Within HSE06, TiGeO4 (I-4m2) is found to have a calculated band gap of 4.13 eV.

cesium sodium scandium chloride double perovskite (Fm-3m) ((001)-plane biaxial strain: +2%, cell clamped out of plane) was studied in HSE06 (remark: doubtful), where its hole mass (harmonic mean over directions) equals 1.927 m_e.

Within PBEsol, trigonal Co2 Pt7 (P-31m) is found to have a net magnetic moment of 0.66 μB per atom.

Within LDA, monoclinic Br6 Cd2 Sr1 (C2/m) is found to have a hole mass (harmonic mean over directions) of 1.641 m_e.

UCu2Si2 (P4/nmm) was studied in PBEsol+SOC, where its net magnetic moment equals 0.36 μB per atom. As measured, UCu2Si2 (I4/mmm) has a saturation moment per atom of 0.31 μB (single crystal, 4.2 K, magnetisation).

tetragonal Au1 Ni2 Ti1 (P4/mmm) was studied in PBEsol, where its elastic Debye temperature equals 333.2 K.

Within HSE06, Sr3Sc2O6 (I4/mmm) (+4.5% shear strain between [100] and [001]) is found to have a calculated smallest direct gap of 4.048 eV.

monoclinic Al6 Mo1 Ti1 (C2/m) was studied in revTPSS, where its density of states within about 0.2 eV of the Fermi level equals 0.233 states/eV per atom.

orthorhombic Na2 Se4 Sn1 Zn1 (Fmm2) was studied in r2SCAN, where its calculated band gap equals 1.20 eV.

Within WC, AgCu8 (P-31m) (remark: doubtful: the k-mesh, or the interpolation on it, may be too coarse) is found to have a density of states within about 0.2 eV of the Fermi level of 0.269 states/eV per atom.

monoclinic Co3 Ge2 Ni3 Si4 (Pm) (pressurized to 8 GPa) was studied in LDA, where its calculated band gap equals 0.00 eV.

monoclinic Al2 Ge1 O7 Sn1 (Cm) was studied in mBJ (remark: doubtful), where its hole mass (harmonic mean over directions) equals 3.024 m_e.